Simulation summary

formula	symmetry	theory	remark	calculated band gap [eV]	expt.
BaMgRh	P4/nmm	r2SCAN	-	0.0	-
Ca2NiWO6	C2/m	HSE06	-	4.3	-
SrRuO3	R-3c	HSE06	-	0.0	SrRuO3 (Pnma): band gap 0 eV (a metal, no gap)
Ti2OsPdSb2	I-42d	HSE06	-	1.1	-
NaCu2HgCl6	C2/c	r²SCAN+U+rVV10	-	0.0	-
Na2BaOsO5	Immm	HSE06	-	1.2	-
MgHfAs2	R-3m	HSE06	-	0.0	-
Zr5AlPb2	I4/mcm	r2SCAN	-	0.0	-
Ho3NTe3	P21/c	r²SCAN+rVV10	4f levels left out	1.4	-
LaMnPoO6	C2/c	HSE06	-	2.0	-
Bi3ScS6	R-3	HSE06	-	2.4	-
RaCl2	Fm-3m	HSE06	-	6.5	-